Computed values

Formula	Symmetry	Case	Functional	Remark	Result	measured
SrBa2I6	P-62m	-	DD-RSH-CAM	-	calculated minimum direct energy gap 4.474 eV	-
carbon ditelluride (CTe2)	Ibam	started as C2/c	r²SCAN+rVV10	-	energy difference ΔE with respect to the Ibam phase 2.140 meV atom⁻¹	-
C15 HfW2	Fd-3m	-	PBEsol+SOC	-	D(E) averaged from about 0.2 eV below to about 0.2 eV above EF 0.459 states/eV per atom	-
Zn2AlNSe2	Cmc21	-	GGA-PBEsol	-	cell volume per atom 17.7 A^3/atom	-
β-Ga2Se3	Cc	+1% uniaxial strain along [010], other dimensions held	GLLB-SC	-	calculated energy gap 2.26 eV	unstrained Ga2Se3 (β, Cc): band gap 1.98 eV (300 K, indirect, optical absorption)
CaBa2Te3	P-3m1	-	vdW-DF-cx	-	harmonic mean of the directional hole effective masses 0.364 m_0; VRH shear modulus G 19.85 GPa; Hill-averaged Young's modulus 49.74 GPa; elastic stiffness constant C11 57.04 GPa; elastic stiffness constant C12 16.58 GPa	-
C7H8N2O2	P-1	-	r²SCAN+D3(BJ)	-	harmonic mean of the directional hole effective masses 2.994 m_0	-
Al2TaTi3C2	P3m1	-0.75% biaxial strain in the (10-10) plane	GGA-PBEsol	-	cell volume per atom 13.6 A^3/atom	-
NiCoFe5	Cm	-4.5% biaxial strain in the (100) plane	PET-OMat-S (machine-learned potential)	-	cell volume per atom 11.1 A^3/atom	-
antimony selenoiodide (SbSeI)	P63mc	-	rev-vdW-DF2	-	E_form -0.46 eV/atom	SbSeI (Pnma): formation enthalpy -77.31 kJ/mol, or -0.2671 eV/atom (powder, 298 K, electromotive force)
NiCoIn2Sb2	R3m	-	MACE-MPA-0 (machine-learned potential)	-	E_form -0.11 eV/atom	-
HfCuSi2	P4/nmm	-	MS2	-	D(E) averaged from about 0.2 eV below to about 0.2 eV above EF 0.367 states/eV per atom	-
SnMnLi2Se4	I-4	-1.5% biaxial strain in the (110) plane	GGA-PBEsol	-	magnetic moment 0.00 μB per atom	-
ZrAl5C4	P3m1	-	PET-OMAD-S (machine-learned potential)	-	E_form 0.11 eV/atom	-
LiRuO3	P21/c	-	r²SCAN	doubtful: the k-points may have missed a band edge, or a crossing of bands	calculated energy gap 0.70 eV	-
TiGeO4	I-4	-	BEEF-vdW	doubtful	harmonic mean of the directional hole effective masses 3.169 m_0	-
barium iron tantalate (Ba2FeTaO6)	Fm-3m	spins 120° spiral	WC	-	magnetic moment 0.00 μB per atom	-
CoRh3Cu4Al8	Imm2	+1.5% biaxial strain in the (001) plane	r²SCAN	-	largest Cu–ligand distance in the first coordination shell 2.916 Å; out-of-plane strain normal to (001) -0.739 %	-
Zr3C	P6322	-	GGA-PBEsol	doubtful: the average over energy may be far from the value at the Fermi level itself, and can even change the other way	D(E) averaged from about 0.2 eV below to about 0.2 eV above EF 0.960 states/eV per atom	-
Ni3NbGe2	P63/mmc	-	PET-OMat-S (machine-learned potential)	without LO-TO splitting	top zone-centre optical mode 268 1/cm	-
Cu2TeBr6	R-3	-	HSE06+D3(BJ)	-	cell volume per atom 26.9 A^3/atom	-
ordered CaHf0.5Ti0.5O3	P4/mbm	-	r²SCAN	-	E_form -3.57 eV/atom	-
PdSi2	Fm-3m	-	PET-MAD-S 1.6 (machine-learned potential)	-	VRH shear modulus G 13.46 GPa; Hill-averaged Young's modulus 39.03 GPa; energy difference ΔE with respect to the C2/m phase -39.96 meV atom⁻¹; polycrystalline Poisson's ratio ν (Hill average) 0.450; longitudinal acoustic velocity (polycrystalline average) 5.130 km s⁻¹; speed of sound (shear waves, polycrystal) 1.546 km s⁻¹	-
GaPt9Sc2	P4/mmm	-	HISS	-	calculated energy gap 0.00 eV	-
Sn3TiSSe7	Pm	-0.8% biaxial strain in the (001) plane	DFT-LDA	-	D(E) averaged from about 0.4 eV below to about 0.4 eV above EF 0.327 states/eV per atom	-
wurtzite zinc telluride	-	+2% uniaxial strain along [11-20], other dimensions held	GGA-PBEsol	-	harmonic mean of the directional hole effective masses 0.228 m_0; strain energy 2.370 meV atom⁻¹; applied uniaxial stress (σ > 0 for tension) 1.620 GPa	unstrained ZnTe (phase not stated): hole mass 0.6 m_e (directional geometric average mass)
Mg2SrP2O8	R-3	-	MACE-MPA-0 (machine-learned potential)	-	bulk elastic modulus 64 GPa	-
Ta4InSnC2	P-6m2	-	HSEsol	-	lowest zone-centre optic mode frequency (negative when imaginary) 56.57 1/cm	-
Lu6TeO12	R-3	-	GGA-PBEsol	-	calculated energy gap 2.39 eV	-
GaAu2RhSc4	R-3m	at 1.5 GPa	r²SCAN	-	cell volume per atom 18.4 A^3/atom	-
Cu3Nb	Pm-3m	on the lattice of NbRu3	r²SCAN	doubtful	bulk elastic modulus 117 GPa	-
PbIn2O4	R-3m	-	r²SCAN+rVV10	-	D(E) averaged from about 0.2 eV below to about 0.2 eV above EF 0.115 states/eV per atom	-